Simulation summary

DFT-PBE predicts that indium metal (In) (No. 229) has a density of states within about 0.2 eV of the Fermi level of 0.476 states/eV per atom, a mean Fermi velocity of 14.45 10⁵ m/s, an elastic constant C11 of 33.80 GPa, an elastic constant C12 of 34.76 GPa, an elastic constant C44 of 9.80 GPa and a shear modulus (Hill average) of 2.73 GPa. Experimentally, In (A6, I4/mmm) has a shear modulus of 3.68 GPa.

HSE06@PBE predicts that zinc silicon nitride (ZnSiN₂) (No. 160) (-0.8% biaxial strain in the (0001) plane) has a calculated band gap of 2.25 eV.

DFT (LDA) gives CoNiAl2 (P4/mmm) (at 8 GPa) a density of states within about 0.2 eV of the Fermi level of 0.518 states/eV per atom and a mean Fermi velocity of 4.095 10⁵ m/s.

DFT-r2SCAN gives TiCd (R-3m) an energy of formation of 0.10 eV per atom.

DFT-r2SCAN predicts that Ba₃ZrTi₂O₉ (barium zirconium titanium oxide) (No. 38) has a lattice constant a of 4.081 Å, a lattice constant b of 5.746 Å, a lattice constant c of 17.25 Å, a density of 6.101 g/cm³, a mean distance to the nearest neighbour of 2.142 Å and a shortest distance from Ti to its first shell of neighbours of 1.898 Å.

DFT-PBE gives Cu₃CSe (No. 38) (-0.8% uniaxial strain along [010]) a density of states within about 0.2 eV of the Fermi level of 0.496 states/eV per atom, an energy relative to the unstrained cell of 0.098 meV/atom and a uniaxial stress, positive in tension of -0.345 GPa.

PBEsol+D3(BJ) gives Al₄Te₂SeS (No. 156) a hole mass (harmonic mean over directions) of 0.357 m_e.

PET-OMat-S (machine-learned potential) gives CuSnF₆ (copper tin fluoride) (No. 148) (-1% uniaxial strain along [0001]) a volume of 14.0 Å³ per atom. When unstrained CuSnF6 (R-3) is measured, the volume is 13.12 Å³/atom (diffraction).

PBEsol+U predicts that HfTiZr₂O₈ (hafnium titanium zirconium oxide) (No. 121) (+1.5% biaxial strain in the (001) plane) has an energy relative to the unstrained cell of 7.628 meV/atom and a mean in-plane stress, positive in tension of 7.331 GPa.

DFT-PBEsol gives intermetallic Ru₂PtCuAl (No. 107) a density of states within about 0.2 eV of the Fermi level of 1.025 states/eV per atom.

WC predicts that Ag₆ZnSi (silver zinc silicide) (No. 25) (+2.25% biaxial strain in the (001) plane) has a calculated band gap of 0.00 eV.

DFT-PBEsol gives KMgSb (potassium magnesium antimonide) (No. 129) a calculated smallest direct gap of 1.310 eV.